[r²SCAN] LiNa2F6 (lithium sodium fluoride) (P321): lattice constant a = 5.868 Å, density = 2.783 g/cm3, avg. NN distance rNN = 2.090 Å
[r²SCAN] Ti-Mo compound TiMo7 (Cmmm), biaxially strained by -2% in the (100) plane: lattice constant a = 3.201 Å, lattice parameter b = 4.410 Å, cell length c = 17.38 Å, density = 9.740 g/cm3, avg. NN distance rNN = 2.695 Å, minimum first-shell coordination distance d_min of Mo = 2.688 Å
[r²SCAN] triclinic CaGe2O5: lattice constant a = 5.431 Å, lattice parameter b = 5.550 Å, cell length c = 6.891 Å, density = 4.823 g/cm3, avg. NN distance rNN = 1.841 Å [experiment: c = 6.862 Å (powder X-ray diffraction, on the paper's own axes); CaGe2O5 (phase not stated): density = 4.86 g/cm³]
[r²SCAN] beta-dimolybdenum nitride, uniaxially strained by +1.6% along [110]: lattice constant a = 4.288 Å, cell length c = 7.885 Å, density = 9.436 g/cm3, avg. NN distance rNN = 2.086 Å, minimum first-shell coordination distance d_min of N = 2.086 Å, first-shell N bond distance (max.) = 2.147 Å [experiment: unstrained Mo2N (β, tetragonal, I41/amd): a = 4.204 Å, density = 9.3 g/cm³]
[r²SCAN] Au3InSb2 (gold indium antimonide) (Cmcm), uniaxially strained by +1% along [100]: lattice constant a = 13.31 Å, lattice parameter b = 7.544 Å, cell length c = 5.581 Å, density = 11.25 g/cm3, avg. NN distance rNN = 2.827 Å, minimum first-shell coordination distance d_min of In = 2.881 Å
[rVV10] ReMo4S9Te (Cm), biaxially strained by -2.4% in the (001) plane: lattice constant a = 17.73 Å, lattice parameter b = 3.199 Å, cell length c = 10.10 Å, density = 5.737 g/cm3, avg. NN distance rNN = 2.445 Å, minimum first-shell coordination distance d_min of Re = 2.414 Å
[HSE] SrTa4O11 (strontium tantalum oxide) (P6322): lattice constant a = 6.255 Å, cell length c = 12.34 Å, density = 7.842 g/cm3, avg. NN distance rNN = 2.009 Å, minimum first-shell coordination distance d_min of O = 1.954 Å, first-shell O bond distance (max.) = 2.059 Å [experiment: a = 6.254, c = 12.332 Å (295 K, diffraction)]
[r²SCAN] In2Cu2Rh4BC (I4/mmm): lattice constant a = 5.774 Å, cell length c = 8.032 Å, density = 9.812 g/cm3, avg. NN distance rNN = 2.179 Å, minimum first-shell coordination distance d_min of Cu = 1.977 Å, first-shell Cu bond distance (max.) = 2.039 Å
[r²SCAN] Sn8GePb7 (P-4), biaxially strained by -2.4% in the (110) plane: lattice constant a = 6.671 Å, cell length c = 13.07 Å, density = 7.069 g/cm3, avg. NN distance rNN = 2.821 Å, minimum first-shell coordination distance d_min of Pb = 2.746 Å, first-shell Pb bond distance (max.) = 2.961 Å
[r²SCAN] Mo-Ag compound MoAg (R-3m): lattice constant a = 2.754 Å, cell length c = 14.87 Å, density = 10.39 g/cm3, avg. NN distance rNN = 2.754 Å
[r²SCAN] Nb6V (R-3): lattice constant a = 12.20 Å, cell length c = 2.829 Å, density = 8.317 g/cm3, avg. NN distance rNN = 2.779 Å, minimum first-shell coordination distance d_min of Nb = 2.779 Å, first-shell Nb bond distance (max.) = 3.324 Å
[HSE] 3R-copper indium oxide: lattice constant a = 3.310 Å, cell length c = 17.34 Å, density = 6.368 g/cm3, avg. NN distance rNN = 1.924 Å, minimum first-shell coordination distance d_min of Cu = 1.838 Å, first-shell Cu bond distance (max.) = 1.838 Å [experiment: a = 3.292, c = 17.388 Å (diffraction)]
[GGA-PBEsol] H6VO3F3 (R3m) (remark: doubtful): lattice constant a = 7.074 Å, cell length c = 8.460 Å
[GGA-PBEsol] InAuTeSe (P4mm): lattice constant a = 4.087 Å, cell length c = 11.42 Å, density = 9.027 g/cm3, avg. NN distance rNN = 2.762 Å
[HSE] ordered AgInS0.5Te1.5 (C2), at p = 1.5 GPa: lattice constant a = 13.69 Å, lattice parameter b = 6.352 Å, cell length c = 6.264 Å, density = 5.841 g/cm3, avg. NN distance rNN = 2.610 Å, minimum first-shell coordination distance d_min of Ag = 2.533 Å
[r²SCAN] Fe-Pt-Ni compound Fe2Pt3Ni2 (Cm): lattice constant a = 8.739 Å, lattice parameter b = 2.711 Å, cell length c = 7.877 Å, density = 14.53 g/cm3, avg. NN distance rNN = 2.542 Å, conventional unit cell angle β = 94.08 °
[GGA-PBEsol] ScPd2Ni (P4/mmm), no spin: lattice constant a = 3.906 Å, cell length c = 3.763 Å, density = 9.156 g/cm3, avg. NN distance rNN = 2.712 Å
[r²SCAN] TaTi5O12 (C2/m): lattice constant a = 8.856 Å, lattice parameter b = 6.585 Å, cell length c = 7.196 Å, density = 5.271 g/cm3, avg. NN distance rNN = 1.951 Å, conventional unit cell angle β = 113.2 °
[HSE] Nb2SbO7F (Cmmm), biaxially strained by +3% in the (001) plane: lattice constant a = 6.615 Å, lattice parameter b = 11.02 Å, cell length c = 3.783 Å, density = 5.282 g/cm3, avg. NN distance rNN = 1.981 Å, minimum first-shell coordination distance d_min of F = 2.184 Å
[r²SCAN] Cr3Si-type NiV3: lattice constant a = 4.641 Å, density = 7.027 g/cm3, avg. NN distance rNN = 2.389 Å, minimum first-shell coordination distance d_min of Ni = 2.594 Å, first-shell Ni bond distance (max.) = 2.594 Å [experiment: a = 4.71 Å (A15)]
[r²SCAN+D3(BJ)] C16H10O4S10 (P-1), at p = 2 GPa: lattice constant a = 7.708 Å, lattice parameter b = 9.016 Å, cell length c = 14.26 Å, density = 2.054 g/cm3, avg. NN distance rNN = 1.339 Å, minimum first-shell coordination distance d_min of C = 1.083 Å [experiment: C16H10O4S10 (P-1): a = 8.117, b = 9.283, c = 14.75 Å (single crystal, 110 K, single-crystal X-ray diffraction, on the paper's own axes)]
[r²SCAN] Rb3CrTe4 (rubidium chromium telluride) (I-43m): lattice constant a = 8.748 Å, density = 4.062 g/cm3, avg. NN distance rNN = 2.919 Å, minimum first-shell coordination distance d_min of Cr = 2.527 Å, first-shell Cr bond distance (max.) = 2.527 Å
[GGA-PBEsol] Ir-Co compound Ir3Co4 (R3m), uniaxially strained by -1% along [1-100]: lattice constant a = 2.604 Å, cell length c = 43.38 Å, density = 15.78 g/cm3, avg. NN distance rNN = 2.509 Å, minimum first-shell coordination distance d_min of Co = 2.435 Å, first-shell Co bond distance (max.) = 2.630 Å
[HSE] ordered Si0.5Ge0.4Sn0.1 (Imm2), uniaxially strained by -1.2% along [001]: lattice constant a = 3.994 Å, lattice parameter b = 3.999 Å, cell length c = 27.90 Å, density = 4.096 g/cm3, avg. NN distance rNN = 2.417 Å, minimum first-shell coordination distance d_min of Si = 2.377 Å